Calculated properties

CsRbBi$_{2}$ (space group P2$_{1}$/c, no. 14) by DFT-r2SCAN => shear modulus μ 5 GPa, E 13 GPa
Mn$_{4}$Ga$_{3}$Ge (space group I4/mmm, no. 139) by DFT-r2SCAN => shear modulus μ 64 GPa, E 157 GPa
TaRhGe (space group F$\bar{4}$3m, no. 216) by r2SCAN+rVV10 => shear modulus μ 80 GPa, E 212 GPa
MnPdPt$_{2}$O$_{6}$ (space group P2/m, no. 10) by r2SCAN+U => shear modulus μ 68 GPa, E 180 GPa
B2 TiRu (space group Pm-3m) by DFT-r2SCAN => shear modulus μ 118 GPa, E 303 GPa
YAlSi (space group Cmcm, no. 63) by DFT-r2SCAN => shear modulus μ 69 GPa, E 166 GPa
Co7ZnB4 (space group Cmmm) by DFT-r2SCAN => shear modulus μ 119 GPa, E 308 GPa
LiCoO2 (space group Pnma) by DFT-r2SCAN => shear modulus μ 130 GPa, E 319 GPa [expt.: LiCoO2 (R-3m): shear modulus = 80 GPa (pulse-echo ultrasound), Young's modulus = 198 GPa (pulse-echo ultrasound)]